{"formula": "Pb3Si2O7", "sg": "No. 167", "xc": "r²SCAN", "average volume per atom [Å³ per atom]": 16.2, "experiment": "volume = 15.90 Å³/atom (diffraction)"}